{"formula": "Sr2Pb3", "sg": "No. 127", "xc": "r2SCAN meta-GGA", "volume [Å³ per atom]": 34.9, "measured": "volume 34.18 Å³/atom (293 K, diffraction)"}
{"formula": "Cs2RbMnF6", "sg": "No. 139", "xc": "r2SCAN+U", "density [g/cm³]": 4.40, "energy above competing phases [meV/atom]": -14}
{"formula": "Rb2Eu2Po2O", "sg": "No. 139", "xc": "r2SCAN+rVV10", "volume [Å³ per atom]": 33.8}
{"formula": "Fe2GeO4", "sg": "No. 227", "xc": "r2SCAN+U", "density [g/cm³]": 5.50, "energy above competing phases [meV/atom]": -43, "measured": "density 5.55 g/cm³ (spinel)"}